Simulation summary

At the r²SCAN level, ZrSiS in P4/nmm (remark: without LO-TO splitting) shows a highest zone-center phonon of 344 cm-1. Measurements on it find a highest zone-centre phonon of 347 cm⁻¹ (tetragonal PbFCl-type, single crystal, 300 K, Raman spectroscopy).
According to SevenNet-l3i5 (machine-learned potential), rutile TiO2 in P42/mnm (-0.75% biaxial strain in the (001) plane) (remark: without LO-TO splitting) has a highest zone-center phonon of 769 cm-1. As measured, unstrained TiO2 (rutile, P42/mnm) has a highest zone-centre phonon of 826 cm⁻¹ (single crystal, B2g mode).
At the SevenNet-l3i5 (machine-learned potential) level, Co2Cu3 in R-3m (remark: without LO-TO splitting) shows a highest zone-center phonon of 328 cm-1.
At the PET-OMAD-S (machine-learned potential) level, ZrSc3N4 in Pm-3m (remark: without LO-TO splitting) shows a highest zone-center phonon of 537 cm-1.
At the GGA-PBE level, cubic AlSb (remark: without LO-TO splitting) shows a highest zone-center phonon of 304 cm-1. In experiments on it, the highest zone-centre phonon is 319 cm⁻¹ (infrared reststrahlen reflectivity).
According to GGA-PBE, ZnCO3 in R-3c (on the lattice of CdCO3) (remark: without LO-TO splitting) has a highest zone-center phonon of 1266 cm-1.
According to PET-OMat-S (machine-learned potential), ThSi in P63/mmc (-3% uniaxial strain along [0001]) (remark: without LO-TO splitting) has a highest zone-center phonon of 275 cm-1.
According to PET-OMAD-S (machine-learned potential), wurtzite CdO (remark: without LO-TO splitting) has a highest zone-center phonon of 419 cm-1. Experimentally, CdO (rocksalt, Fm-3m) has a highest zone-centre phonon of 262 cm⁻¹ (infrared measurements).